formula; space group; case; theory; result; experiment
cubic Li₂CuGe; F4̄3m; -; WC; "electronic density of states near the Fermi level (within about 0.2 eV) 0.269 states/eV per atom; average Fermi velocity 9.101 10⁵ m/s"; -
wurtzite magnesium telluride; P6₃mc; -; PBE+D3(BJ); hole effective mass (harmonic mean over directions) 0.464 mₑ; -
monoclinic ZrTaSi₂; Pm; -; DFT (PBEsol); average distance from the Ta site to its 7 nearest neighbors 2.670 Å; -
GaP (gallium monophosphide); -; -; revTPSS; mean atomic volume 20.2 Å3/atom; volume = 20.24 Å³/atom (diffraction)
Be2SeSO2; R3m; -; r2SCAN meta-GGA; electronic density of states near the Fermi level (within about 0.2 eV) 0.123 states/eV per atom; -
CoPd2Si6; Immm; -; DFT (PBEsol); theoretical energy band gap 0.00 eV; -
GeZr3O8; Pmmm; -; DFT (PBEsol); lowest ω_opt(Γ) (< 0 if imaginary) -369.3 cm⁻¹; -
monoclinic PtPd₂NiGe₄; Pm; under biaxial strain of -0.75% in the (001) plane; PET-OMat-S (machine-learned potential); "total energy per atom referenced to zero strain 0.973 meV atom⁻¹; mean in-plane stress (negative in compression) -1.298 GPa"; -
hexagonal TaP (tantalum monophosphide); P6̄m2; +2.4% equibiaxial strain in (0001), other strain components zero; PET-OMat-S (machine-learned potential); lowest ω_opt(Γ) (< 0 if imaginary) 310.8 cm⁻¹; -
rhombohedral Na₂FI; R3̄m; -; r2SCAN meta-GGA; theoretical energy band gap 2.38 eV; -
trigonal CoNiCu; P3m1; uniaxial strain ∥ [11̄00]: -1%; PET-OMat-S (machine-learned potential); "total energy per atom referenced to zero strain 0.741 meV atom⁻¹; uniaxial normal stress (compression negative) -2.131 GPa"; -
Ag2Se; Fm-3m; -; r2SCAN meta-GGA; mean atomic volume 21.8 Å3/atom; Ag2Se (P212121): volume = 19.86 Å³/atom (290 K, diffraction)